monoclinic ordered Y3In0.5Al0.5N4 [C2/m], -0.75% [100] uniaxial strain | PBEsol (remark: without LO-TO splitting) | highest optical phonon frequency at Γ: 605 cm-1
rhombohedral Co2BaSbAsO8 [R3] | PBE | density: 5.099 g/cm³ | average nearest-neighbor distance: 1.946 Å | lattice parameter along the a axis: 5.099 Å | ⟨dNN⟩ (Sb site, 4-fold coordination): 1.929 Å
B2 CoAl [Pm-3m], +2% biaxial strain in the (001) plane | PBEsol (remark: without LO-TO splitting) | highest optical phonon frequency at Γ: 326 cm-1
rhombohedral GaSbSeTe2 [R3m] | PBE+D3(BJ) | enthalpy of formation: -0.21 eV atom⁻¹
tetragonal PbHfSr2O6 [P4/mmm] | PBEsol | density: 7.588 g/cm³ | average nearest-neighbor distance: 2.230 Å | lattice parameter along the a axis: 4.162 Å | lattice parameter c: 8.299 Å | ⟨dNN⟩ (Hf site, 6-fold coordination): 2.061 Å
Pd2InSb [Pmma] | MACE-MPA-0 (machine-learned potential) | V/N: 20.9 Å^3/atom
anti-CdI2-type ditantalum carbide | LDA | V/N: 13.4 Å^3/atom; vs experiment: volume = 13.77 Å³/atom (293 K, diffraction)
trigonal CuAgIrMo [P3m1] | PBE | density: 12.56 g/cm³ | average nearest-neighbor distance: 2.696 Å | lattice parameter along the a axis: 2.783 Å | lattice parameter c: 9.060 Å | ⟨dNN⟩ (Mo site, 12-fold coordination): 2.734 Å
Ti4CoNiCu2 [P4mm], +2.4% biaxial strain in the (110) plane | PBE | lattice parameter along the a axis: 3.091 Å | lattice parameter c: 12.07 Å | density: 6.287 g/cm³ | average nearest-neighbor distance: 2.539 Å | shortest Ni–neighbor distance in the first coordination shell: 2.510 Å | longest Ni–X distance (X = first-shell neighbor): 3.109 Å
NiIn2S4 [Fd-3m] | PBEsol | net spin moment: 0.18 μB/atom
monoclinic CoCuLi4O4 [P2/m], biaxial ε∥ = +0.5%, (001) plane | RPBE | net spin moment: 0.03 μB/atom
trigonal WNb2TaC2 [P3m1], ordered P3m1 structure with 10% unlike-atom pairs | PBE | density: 11.62 g/cm³ | average nearest-neighbor distance: 2.172 Å | lattice parameter along the a axis: 3.115 Å | lattice parameter c: 19.54 Å
ZrWS4, 2D sheet, uniaxial strain of -1% in the sheet plane, transverse to the shortest primitive vector | GFN1-xTB (tight binding) | calculated energy band gap: 0.30 eV
monoclinic Y2GeSiO7 [C2/m], -1% [100] uniaxial strain | PBEsol | longest Ge–X distance (X = first-shell neighbor): 1.753 Å | mean ε_trans: 0.445 %
hexagonal CuAl [P-6m2] | PBE | electronic density of states near the Fermi level (within about 0.2 eV): 0.244 states/eV per atom | mean Fermi velocity ⟨vF⟩: 8.706 10⁵ m/s
orthorhombic SnGe4Si [Imm2], biaxial ε∥ = +2%, (001) plane | PBE | mean in-plane normal stress in the tension-positive convention: 1.944 GPa